1. Sc$_{4}$Al$_{3}$N$_{7}$ (space group Immm, orthorhombic): PBEsol cell length a 3.022 Å, b-axis lattice constant 4.367 Å, lattice constant c 21.23 Å, density ρ 4.253 g/cc, average nearest-neighbour interatomic distance 2.110 Å, shortest center-to-vertex distance in the Al coordination polyhedron 2.030 Å
2. cubic perovskite CsPbF$_{3}$: PBE volume 23.5 Å³/atom; vs lab value: volume = 22.12 Å³/atom (diffraction)
3. famatinite-type Cu$_{3}$AsSe$_{4}$: WC calculated band gap 0.00 eV; vs lab value: band gap = 0.88 eV (298 K)
4. InAl2N3 (space group Cmc21), -0.75% uniaxial strain along [001]: r2SCAN cell length a 3.234 Å, b-axis lattice constant 17.21 Å, lattice constant c 5.114 Å, density ρ 4.920 g/cc, average nearest-neighbour interatomic distance 1.927 Å, shortest center-to-vertex distance in the In coordination polyhedron 2.119 Å
5. AgAuTcCl$_{6}$ (space group R3, rhombohedral): LDA formation enthalpy -0.60 eV atom⁻¹
6. rock-salt SiC: PBEsol density ρ 4.033 g/cc, average nearest-neighbour interatomic distance 2.021 Å, cell length a 4.042 Å, minimum Si–neighbor distance d$_{min}$ 2.021 Å; vs lab value: SiC (phase not stated): density = 3.21 g/cm³ (300 K)
7. Pd$_{3}$Bi$_{2}$S$_{2}$ (space group R$\bar{3}$m, rhombohedral): LDA (VWN) DOS within ~0.2 eV of E$_{F}$ 0.450 states/eV per atom
8. CrMoO$_{6}$ (space group P4/mmm, tetragonal): PBE formation enthalpy -1.53 eV atom⁻¹
9. MnGaTe2I (space group P2/m): PBEsol (remark: doubtful: it relaxed to a cell whose proportions differ from the given one's by over 8%) largest on-site spin moment 3.940 μ_B
10. Pt$_{3}$TeS$_{2}$Se$_{3}$, two-dimensional structure, under an in-plane biaxial strain of +1%: PBE0@PBE calculated minimum vertical band gap 2.765 eV
11. Cd$_{3}$S$_{2}$Se (space group Cm, monoclinic), (100)-plane biaxial strain: -0.75%: MACE-MPA-0 (machine-learned potential) volume 27.4 Å³/atom
12. Zn2HfSnO6 (space group R3), +0.5% uniaxial strain along [11-20]: SevenNet-l3i5+D3(BJ) (machine-learned potential) volume 11.6 Å³/atom
13. HgZnSe2 (space group P3m1): WC volume 25.6 Å³/atom
14. anatase TiO$_{2}$ (space group I4$_{1}$/amd, tetragonal): GW (G₀W₀@PBEsol) calculated band gap 3.62 eV; vs lab value: band gap = 3.2 eV (anatase)
15. Mg$_{2}$TiGeO$_{6}$ (space group R3, rhombohedral), P = 15 GPa: r2SCAN reciprocal of the direction-averaged inverse hole effective mass 1.555 m0
16. SnGeN$_{2}$ (space group Ima2, orthorhombic), (001)-plane biaxial strain: +1%: RPBE+D3 (remark: doubtful: the differences between the cells may be largely numerical noise or rounding) electron effective mass m* 0.28 m0
17. Zr$_{4}$Mo$_{5}$Fe$_{3}$ (space group C2/m, monoclinic), uniaxial strain ε = -1% along [010]: PBE DOS within ~0.4 eV of E$_{F}$ 0.947 states/eV per atom, DOS spin polarization near E$_{F}$ 7.33 %, largest on-site spin moment 1.734 μ_B, E$_{strain}$ 0.916 meV per atom, uniaxial stress (+ tensile, − compressive) -1.673 GPa
18. VMo$_{3}$Ge$_{4}$Si$_{4}$ (space group Imm2, orthorhombic), (001)-plane biaxial strain: +1.2%: SevenNet-0 (machine-learned potential) E$_{strain}$ 3.511 meV per atom, mean in-plane stress σ$_{∥}$ (positive = tensile) 3.247 GPa
19. AgCrF$_{5}$ (space group P2$_{1}$/c, monoclinic): PBE+U volume 14.4 Å³/atom
20. SiO$_{2}$ (space group C222$_{1}$, orthorhombic): HSE06@PBE calculated band gap 7.52 eV; vs lab value: SiO2 (phase not stated): band gap = 9.0 eV (indirect)
21. TaVSe5 (space group Pm), -1% biaxial strain in the (001) plane: LDA (remark: doubtful: the gap is so narrow that the bands may be inverted) reciprocal of the direction-averaged inverse hole effective mass 1.468 m0
22. TaW6Mo (space group R-3m): r2SCAN cell length a 4.506 Å, lattice constant c 22.03 Å, density ρ 17.74 g/cc, average nearest-neighbour interatomic distance 2.732 Å, shortest center-to-vertex distance in the W coordination polyhedron 2.727 Å, longest W–X distance (X = first-shell neighbor) 2.782 Å
23. SrSnNCl (space group R3m, rhombohedral): PET-MAD-S 1.6 (machine-learned potential) (remark: without LO-TO splitting) highest phonon wavenumber at q = 0 (without LO–TO splitting) 465 cm-1
24. ZrSnSe4 (space group P-3m1), +1.2% biaxial strain in the (0001) plane: PBE+D3(BJ) (remark: doubtful: the gap is so narrow that the bands may be inverted) reciprocal of the direction-averaged inverse hole effective mass 0.426 m0
25. SrZn$_{2}$CO (space group P3m1, trigonal): PBEsol DOS within ~0.2 eV of E$_{F}$ 0.125 states/eV per atom
26. InGa$_{3}$Te$_{4}$ (space group P3m1, trigonal): rVV10 formation enthalpy -0.31 eV atom⁻¹
27. CrHfCN (space group P4/mmm): PBE DOS within ~0.2 eV of E$_{F}$ 0.443 states/eV per atom, mean magnitude of the group velocity on the Fermi surface 4.023 10⁵ m/s, DOS spin polarization near E$_{F}$ 46.55 %, largest on-site spin moment 2.175 μ_B
28. Pb$_{2}$ZrTiO$_{6}$ (space group P4/mmm, tetragonal): PBE (remark: doubtful: it includes the strain energy of another functional's geometry) formation enthalpy -2.34 eV atom⁻¹
29. Ta$_{3}$Al$_{3}$C$_{5}$ (space group P6$_{3}$/mmc, hexagonal), +1% strain along [1$\bar{1}$00], no Poisson relaxation: MACE-MPA-0 (machine-learned potential) E$_{strain}$ 1.662 meV per atom, uniaxial stress (+ tensile, − compressive) 4.682 GPa
30. In$_{5}$AsSb$_{4}$ (space group P4/mmm, tetragonal): optB86b-vdW (remark: doubtful) DOS within ~0.2 eV of E$_{F}$ 0.505 states/eV per atom
31. Ga$_{2}$PAs (space group Pmn2$_{1}$, orthorhombic), (001)-plane biaxial strain: -1%: GW (G₀W₀@PBE) calculated minimum vertical band gap 1.871 eV; vs lab value: GaP0.5As0.5 (alloy, F-43m): smallest direct gap = 2.04 eV (polycrystal, 1e+17 carriers per cm³, 300 K, electroreflectance)
32. YSc$_{2}$In$_{2}$N$_{5}$ (space group Cmcm, orthorhombic): PBE formation enthalpy -0.92 eV atom⁻¹